{"compound": "Heusler Rh₂CuSn", "method": "optB86b-vdW", "unit cell dimension a [angstrom]": 6.171, "measured": "a = 6.146 Å (Heusler)"}
{"compound": "YGG (yttrium gallium garnet)", "method": "vdW-DF3-opt2", "single-crystal elastic constant C33 [GPa]": 268, "single-crystal elastic constant C44 [GPa]": 87.5, "single-crystal elastic constant C66 [GPa]": 87.5, "measured": "C44 = 95.47 GPa (ultrasonic velocities)"}
{"compound": "YAG (Y3Al5O12)", "space_group": "Ia-3d", "method": "r²SCAN+rVV10", "energy required to separate the solid into free neutral atoms [eV/atom]": 6.93}
{"compound": "tetragonal CsAuCl₃ perovskite", "method": "HSE06", "E_form [eV/atom]": -1.12}
{"compound": "LiIn", "space_group": "Fd-3m", "method": "LDA", "single-crystal elastic constant C33 [GPa]": 50.4, "single-crystal elastic constant C44 [GPa]": 36.6, "single-crystal elastic constant C66 [GPa]": 36.6, "measured": "C44 = 26.66 GPa (single crystal, 293 K, ultrasonic)"}
{"compound": "Ba₆Al₄(B₆O₁₃)(B₆O₁₄)(BO₃)₂", "space_group": "No. 2", "system": "based on the r2SCAN crystal structure", "method": "r²SCANh", "calculated energy gap [eV]": 6.00}
{"compound": "NiSO₄ (nickel(II) sulfate)", "space_group": "No. 63", "method": "r²SCAN+U", "unit cell dimension a [angstrom]": 5.170, "b-axis length [angstrom]": 7.864, "cell length c [angstrom]": 6.323, "measured": "a = 5.155, b = 7.842, c = 6.338 Å (diffraction, on the paper's own axes)"}
{"compound": "Nowotny–Juza lithium zinc nitride", "method": "B3LYP", "E_form [eV/atom]": -0.36, "measured": "formation enthalpy = -137 kJ/mol (powder, high-temperature oxide melt drop solution calorimetry)"}